Task: estimate the hybrid DFT (HSE06) result for tetragonal InAg₂Gd (space group P4/mmm) (P4/mmm chemical order, 33% hetero-pairs).
Answer: magnetic moment 1.80 μB/atom

Q: What does r2SCAN+rVV10 give for r-BS (space group R3̄m)?
A: The lattice constant a is 3.048 Å, the lattice constant c is 20.38 Å, the density is 2.604 g/cm³, the mean distance to the nearest neighbour is 1.823 Å and the shortest distance from B to another atom is 1.698 Å.
When BS (R-3m) is measured, a = 3.059, c = 20.371 Å (rhombohedral r-BS, hexagonal setting, powder X-ray diffraction).

Q: What does DFT-PBEsol give for rhombohedral Al₇P₂AsSb₄ (space group R3m)?
A: The hole mass (harmonic mean over directions) is 0.255 m_e.

Q: What does hybrid DFT (HSE06) give for hexagonal NiCoAs (space group P6̄2m)?
A: The density of states within about 0.2 eV of the Fermi level is 0.272 states/eV per atom.

Task: estimate the HISS result for ReCoIn (space group I4mm) (on the lattice of MnCoIn).
Answer: density of states within about 0.2 eV of the Fermi level 0.734 states/eV per atom and mean Fermi velocity 3.717 10⁵ m/s

Q: What does rev-vdW-DF2 give for trigonal GeSiC (space group P3̄m1) (-3.6% (0001) biaxial strain, out-of-plane dimension fixed)?
A: The density of states within about 0.2 eV of the Fermi level is 0.169 states/eV per atom, the energy relative to the unstrained cell is 43.62 meV/atom and the mean in-plane stress, positive in tension is -13.85 GPa.

Task: estimate the vdW-DF-cx result for rhombohedral Co₃Y (space group R3̄m) (+2.4% uniaxial strain parallel to [0001]).
Answer: magnetic moment 0.81 μB/atom
In experiments on unstrained Co3Y (R-3m), the saturation moment per atom is 0.38 μB (crystalline, average Co moment).

Q: What does DFT-PBEsol give for cubic RhGaV₆ (space group Pm3̄)?
A: The density of states within about 0.2 eV of the Fermi level is 1.118 states/eV per atom.

Task: estimate the DFT (r2SCAN) result for monoclinic CdAuKS₂ (space group P2/c) (in the unit cell of KAuCdSe₂).
Answer: bulk modulus 14 GPa

Task: estimate the MACE-MPA-0 (machine-learned potential) result for Sc3GaO (space group Pmmm) (remark: without LO-TO splitting).
Answer: highest zone-center phonon 466 cm-1

Task: estimate the optPBE-vdW result for cubic Ga₃Np (space group Pm3̄m).
Answer: volume 19.5 Å³/atom

Task: estimate the optB86b-vdW result for Hf4Se5S3 (space group Pm) (Pm order with 46% unlike pairs) (remark: doubtful: it includes the strain energy of another functional's geometry).
Answer: formation energy -1.49 eV/atom

Q: What does r2SCAN+D3(BJ) give for trigonal MoWAs₂Br₂ (space group P3m1)?
A: The lattice constant a is 3.277 Å, the lattice constant c is 13.18 Å, the density is 7.983 g/cm³, the mean distance to the nearest neighbour is 2.565 Å, the shortest distance from Mo to its first shell of neighbours is 2.553 Å and the longest distance from Mo to its first shell of neighbours is 2.586 Å.

Q: What does SevenNet-l3i5 (machine-learned potential) give for tetragonal Ga₅Co₄Fe (space group P4/mmm)?
A: The volume is 12.0 Å³/atom.

Q: What does SevenNet-l3i5 (machine-learned potential) give for tetragonal Fe₄STe₃ (space group P4mm) (remark: doubtful: it includes the strain energy of another functional's geometry)?
A: The formation energy is -0.16 eV/atom.

Q: What does DFT-PBEsol give for trigonal Ti₂TaO₆ (space group P3̄1m) (P3̄1m chemical order, 67% hetero-pairs)?
A: The density of states within about 0.4 eV of the Fermi level is 0.569 states/eV per atom, the spin polarisation near the Fermi level is 19.09 % and the largest spin moment on one atom is 0.211 μB.

Q: What does DFT (r2SCAN) give for tetragonal AgLi₃Sr₄Te₄F₄ (space group I4̄2m) (-2% uniaxial strain parallel to [110]) (remark: doubtful)?
A: The hole mass (harmonic mean over directions) is 0.582 m_e.

Q: What does r2SCAN+D3(BJ) give for monoclinic Y₃Ca₃As₂PS₃ (space group Cm)?
A: The formation energy is -2.14 eV/atom.

Q: What does SevenNet-0 (machine-learned potential) give for cubic Pd₄RuTa (space group F4̄3m) (in the unit cell of TaRuNi₄)?
A: The bulk modulus is 617 GPa.

Task: estimate the DFT (LDA) result for cubic FeMnTi₂ (space group Fm3̄m).
Answer: magnetic moment 0.05 μB/atom

Q: What does PET-OMat-S (machine-learned potential) give for hexagonal MoReP₂ (space group P6₃/mmc)?
A: The lowest optical phonon at the zone centre (negative if imaginary) is 81.87 cm⁻¹.

Q: What does hybrid DFT (HSE06) give for tetragonal Al₂WCo₂ (space group I4/mmm) (remark: doubtful: the cell is unstable against strain in DFT)?
A: The elastic constant C11 is 91.36 GPa, the elastic constant C12 is 287.5 GPa, the elastic constant C13 is 98.90 GPa, the elastic constant C33 is 222.0 GPa and the elastic constant C44 is 85.51 GPa.

Task: estimate the DFT-PBEsol result for orthorhombic Ta₂MgO₆ (space group Cmmm).
Answer: volume 11.5 Å³/atom
In the lab, Ta2MgO6 (P42/mnm) shows a volume of 11.38 Å³/atom (diffraction).

Q: What does SevenNet-0 (machine-learned potential) give for trigonal TaMg₂Se₃ (space group P3̄m1)?
A: The elastic constant C44 is 41.46 GPa, the Poisson's ratio (Hill average) is 0.361, the longitudinal speed of sound in a polycrystal is 4.679 km/s, the transverse speed of sound in a polycrystal is 2.183 km/s and the elastic Debye temperature is 273.6 K.

Task: estimate the DFT (r2SCAN) result for rhombohedral CuAl₅Se₆S₂ (space group R3m).
Answer: electron effective mass 0.23 m_e

Q: What does DFT (LDA) give for trigonal Co₂Ir₂Ru (space group P3̄m1) (parallel spins)?
A: The magnetic moment is 0.65 μB/atom.

Task: estimate the AM05 result for Mo2Al3 (space group I4/mmm) (-1.2% biaxial strain in the (001) plane).
Answer: density of states within about 0.2 eV of the Fermi level 0.545 states/eV per atom

Task: estimate the GAM result for CuPS3 (space group P42/mnm) (at 3 GPa) (remark: doubtful: the result may have an error that comes from the set-up or the analysis).
Answer: electron effective mass 6.06 m_e

Task: estimate the SevenNet-l3i5 (machine-learned potential) result for orthorhombic ZnAu₂Mg₃ (space group Cmmm) (ε = -3% along [010], all other strain components zero).
Answer: energy relative to the unstrained cell 4.752 meV/atom and uniaxial stress, positive in tension -2.970 GPa

Task: estimate the DFT (r2SCAN) result for tetragonal Sn₂InCo₄Sb (space group I4/mmm).
Answer: formation energy 0.55 eV/atom

Q: What does SevenNet-0 (machine-learned potential) give for orthorhombic PtRuTa₂ (space group Cmmm)?
A: The elastic Debye temperature is 179.4 K.

Q: What does rSCAN give for cubic Kr (space group Fm3̄m) (under an applied pressure of 4 GPa) (remark: doubtful)?
A: The hole mass (harmonic mean over directions) is 1.204 m_e.